Formula & Space group & Case & Theory & Remark & Result & experimental value \\
\hline
RhNiAl2 intermetallic & P4/mmm, no. 123 & - & HSE06 & - & heat of formation -0.99 eV atom⁻¹ & - \\
Sr2PtI & P21/m & - & r2SCAN & - & density of states N(E) averaged over approximately E_F ± 0.2 eV 0.400 states/eV per atom & - \\
lead selenide & C2/m, no. 12 & - & r²SCAN+rVV10 & - & G_VRH 12.26 GPa; VRH Young's modulus 31.29 GPa; Hill-averaged Poisson ratio 0.277 & PbSe (Fm-3m): shear modulus 25.4 GPa; PbSe (clausthalite, Fm-3m): Young's modulus 66.9 GPa; PbSe (rock salt, Fm-3m): Poisson's ratio 0.29 (ultrasonic sound velocity) \\
MgYCo4 intermetallic & F-43m, no. 216 & - & WC & - & density of states N(E) averaged over approximately E_F ± 0.4 eV 1.171 states/eV per atom; spin polarisation of the electronic states near the Fermi level -61.11 %; largest local magnetic moment (spin contribution) 1.333 μB & ordered moment 1 μB (for Co, spontaneous magnetization per Co atom) \\
Ag8Cu & - & (100) film, about 9 Å thick ({731} on the underlying cubic axes), with Pd for the outermost Ag & HSE06 & - & vacuum work function 4.42 eV & - \\
scandium copper sulfide Sc5CuS8 & F-43m, no. 216 & neutral vacancy on the Sc sublattice (V(Sc)) (6-fold site), 28-atom cell, μ_i = μ_i(pure element) & SevenNet-0 (machine-learned potential) & - & defect formation enthalpy ΔH_f 7.07 eV & - \\
Ru5Pt3 intermetallic & Cmm2, no. 35 & neutral Pt on the Ru site (Pt(Ru)) (next to 6 Pt and 6 Ru), 32-atom supercell, Ru-rich conditions & PBEsol & - & defect formation enthalpy ΔH_f 0.16 eV & - \\
CsIBr2 & R-3m & - & r2SCAN & - & conduction-band effective mass 0.87 m_0 & - \\
phosphorus & Amm2, no. 38 & - & r²SCAN+D3(BJ) & - & lattice constant a 3.247 Å; b lattice parameter 9.947 Å; lattice constant c 7.864 Å & - \\
delafossite silver aluminate & R-3m, no. 166 & Ta replacing Ag (Ta(Ag)), substituted fraction x = 1/7 & r2SCAN & - & lattice constant a 2.887 Å; lattice constant c 18.64 Å; mean distance between the dopant and its 2 nearest neighbours 1.970 Å; relative change in volume per atom 1.823 % & - \\
Ag9Ga2Sn intermetallic & P4/mmm, no. 123 & Cd replacing Ag (Cd(Ag)) (site 2 of 4), substituted fraction x = 1/18 & PBEsol & doubtful & substitutional energy 0.06 eV & - \\
Y3NiCu2Al3 intermetallic & P-62m, no. 189 & - & PBEsol+DMFT & - & highest long-lived on-site d-electron moment in the paramagnetic (PM) phase 0.029 μB; max. d-shell μ_inst 0.990 μB; quasiparticle mass renormalisation 1.025 & - \\